Computed values

We ran HSE06@PBE on rutile hafnium oxide and found that its calculated smallest direct gap is 5.839 eV. Measurements on HfO2 (monoclinic, P21/c) find a smallest direct gap of 5.61 eV (powder, 300 K, diffuse reflectance).

When InB$_{7}$P$_{8}$ (Pmm2, #25) is calculated with rev-vdW-DF2, the calculated band gap is 0.00 eV.

We ran r²SCAN on HfNbO₄ (P2₁, no. 4) and found that its density is 8.339 g/cm³, its mean distance to the nearest neighbour is 2.062 Å, its lattice constant a is 5.057 Å, its lattice constant b is 5.084 Å, its lattice constant c is 5.298 Å and its β of the conventional cell is 101.4 °.

When PbSnCs$_{2}$I$_{6}$ (P4/m, #83) is calculated with GGA-PBEsol, the energy of formation is -1.15 eV per atom.